DFT-r2SCAN predicts that FeBeB (P-62m) has a volume of 7.6 Å³/atom.
HSEsol predicts that AgAlTe2 (I-42d) has a volume of 29.8 Å³/atom. Experiment gives it a volume of 29.31 Å³/atom (diffraction).
r2SCAN+rVV10 gives ThI3Cl (P-1) a volume of 36.4 Å³/atom.
r2SCAN+rVV10 predicts that Rb2HgTe (Fm-3m) has a volume of 38.5 Å³/atom.
DFT-r2SCAN predicts that KAuTe (Ibam) has a volume of 35.1 Å³/atom. Experimentally, KAuTe (P63/mmc) has a volume of 30.36 Å³/atom (diffraction).
r2SCAN+U predicts that LiLa2MnO6 (Fm-3m) has a volume of 11.2 Å³/atom.
DFT-PBE gives tetragonal YNbO4 (I41/a) a volume of 12.7 Å³/atom. Experiment gives YNbO4 (C2/c) a volume of 12.22 Å³/atom (diffraction).
DFT-r2SCAN predicts that GdSc2Be3Si3 (P-6m2) has a volume of 16.0 Å³/atom.
r2SCAN+D4 predicts that N2S3Cl2 (P21) has a volume of 21.6 Å³/atom.
DFT-r2SCAN predicts that Mn4Be3 (P6/mmm) has a volume of 10.6 Å³/atom.
DFT-HSE06 predicts that B-Ta2O5 (C2/c) has a volume of 12.0 Å³/atom. In experiments on Ta2O5 (Pmmm), the volume is 12.73 Å³/atom (diffraction).
DFT-r2SCAN predicts that YPd5Al2 (I4/mmm) has a volume of 15.7 Å³/atom.
DFT-r2SCAN gives Li2V2O5 (C2/m) a volume of 9.4 Å³/atom.
r2SCAN+rVV10 gives Ga2CrSbTe3 (R3m) a volume of 28.3 Å³/atom.
r2SCAN+rVV10 gives AcSn2Br7 (P21) a volume of 35.0 Å³/atom.
DFT-r2SCAN gives NaCo3Se6 (Cm) a volume of 22.0 Å³/atom.
vdW-DF3-opt2 predicts that LiGaS2 (Pmc21) has a volume of 19.9 Å³/atom. As measured, LiGaS2 (Pna21) has a volume of 20.01 Å³/atom (diffraction).
r2SCAN+U gives FeO (C2/c) a volume of 10.5 Å³/atom. When FeO (R-3m) is measured, the volume is 10.04 Å³/atom (12 K, diffraction).
DFT-r2SCAN predicts that cotunnite-type SrH2 (Pnma) has a volume of 14.8 Å³/atom. Measurements on it find a volume of 14.93 Å³/atom (293 K, diffraction).
r2SCAN+U gives orthorhombic Cr2Mo3O12 a volume of 16.1 Å³/atom.
DFT-r2SCAN gives ZrRh3B (Pm-3m) a volume of 13.9 Å³/atom.
DFT-PBE gives FeOF (Pmn21) a volume of 11.2 Å³/atom.
r2SCAN+U predicts that CsMnSiO4 (R-3m) has a volume of 18.6 Å³/atom.
rev-vdW-DF2 gives Zr2Be2Te (R-3m) a volume of 17.7 Å³/atom.